DFT results

1T-chromium diselenide by r²SCAN+rVV10 → atomic volume 20.2 A^3/atom
Cu2HgHfTe4 (space group P-42m) by r²SCAN+D3 → crystallographic density D_x 7.31 g/cm^3, energy relative to competing phases 32 meV atom⁻¹
Ba4Cu2ZnMoO10 (space group Fmm2) by r2SCAN (remark: the magnetic order is undecided) → net spin moment 0.04 μB/atom
PbLuAuSe3 (space group Cmcm) by rev-vdW-DF2 → crystallographic density D_x 9.31 g/cm^3, energy relative to competing phases 69 meV atom⁻¹
Ta3Tc3BP2 (space group P-62m) by r2SCAN → atomic volume 13.6 A^3/atom
RaTiO3 (space group R-3) by r²SCANh → net spin moment 0.00 μB/atom
BeGaAsTe (space group Pmn2_1) by r2SCAN → net spin moment 0.00 μB/atom
KAuTe (space group Cmme) by r2SCAN → atomic volume 34.8 A^3/atom [experimental value: KAuTe (P63/mmc): volume 30.36 Å³/atom (diffraction)]
LiBaAs7 (space group Ama2) by r²SCAN+rVV10 → atomic volume 27.6 A^3/atom
Sr4PbCeO8 (space group P2/m) by DD-r²SCANH with spin-orbit coupling → DD-r2SCANH minimum direct gap minus fundamental gap 0.22 eV
c-zirconium(IV) nitride (space group I-43d) by PBE → crystallographic density D_x 7.02 g/cm^3, energy relative to competing phases 51 meV atom⁻¹, atomisation energy per atom 7.16 eV/atom [experimental value: density 7.15 g/cm³ (cubic (c-Zr3N4))]
Li3NbS4 (space group I-42m) by r²SCANh → E_form -1.36 eV/atom
MoNi6Rh2 (space group P-31m) by PBE → theoretical energy gap 0.00 eV
HfVF6 (space group R-3) by r²SCAN+U → incompressibility 7 GPa
Li2AuSb (space group F-43m) by HSEsol → theoretical energy gap 0.00 eV
Li2SiF6 (space group P42/m) by r2SCAN → theoretical E_g^dir 8.76 eV
CsRbAu2Cl6 (space group I-4m2) by r²SCAN+D3 → net spin moment 0.00 μB/atom
LaNiSiH (space group I4_1md), element: H by PBE → energy relative to competing phases after complete removal of hydrogen -28 meV atom⁻¹
CaRh2As2 (space group P3_221) by PBEsol → E_form -0.75 eV/atom
K2Tl8Se5 (space group C2) by a learned potential, which relaxed it where DFT didn't → volume V from ML-potential-only geometry optimization 30.32 A^3/atom, MLIP formation energy of the MLIP-relaxed structure -0.499 eV/atom, energy relative to competing phases after MLIP-only relaxation 31 meV atom⁻¹
B33 ZrNi(111) (space group Cmcm), spin-restricted by r2SCAN → specific surface energy 1.82 J m-2
Hg2GeTe4 (space group I-42m) by r²SCAN+rVV10 → atomic volume 34.0 A^3/atom
Rb3Li2Mn3O8 (space group C2/m) by r²SCAN+U → atomic volume 16.9 A^3/atom
Pb2AlTaO6 (space group Fm-3m) by r2SCAN → theoretical energy gap 3.21 eV
FrAs4O6Cl (space group P6/mmm) by r²SCAN+rVV10 → crystallographic density D_x 4.70 g/cm^3, energy relative to competing phases -18 meV atom⁻¹
Li2MoCl6 (space group R-3) by r²SCAN+U+rVV10 → largest atomic magnetic moment 1.46 μB, μ_0M 0.12 T, E(lowest non-FM order) − E(FM) 1 meV per magnetic atom
Li2NbV3O8 (space group P4_332) by r²SCAN+U (remark: the magnetic order is undecided) → net spin moment 0.43 μB/atom
BaCaFe4O8 (space group P-31m) by PBE → atomic volume 14.0 A^3/atom [experimental value: volume 13.93 Å³/atom (diffraction)]
EuCu2Si2 (space group I4/mmm) by r2SCAN → shear modulus μ 68 GPa, tensile modulus 166 GPa
Cs3CoCl5 (space group I4/mcm) by r²SCAN+U (remark: the magnetic order is undecided) → largest atomic magnetic moment 2.58 μB, μ_0M 0.11 T, E(lowest non-FM order) − E(FM) 0.0 meV per magnetic atom [experimental value: ordered moment 3.2 μB (tetragonal, for Co, neutron diffraction)]
GeH2Cl2 (space group Cmc21) by rev-vdW-DF2 → atomic volume 21.7 A^3/atom
Sr2MnGe2 (space group Cmcm) by r2SCAN → largest atomic magnetic moment 4.04 μB, μ_0M 0.00 T, absolute spin polarisation at the Fermi level 0.0 %, E(lowest non-FM order) − E(FM) -258 meV per magnetic atom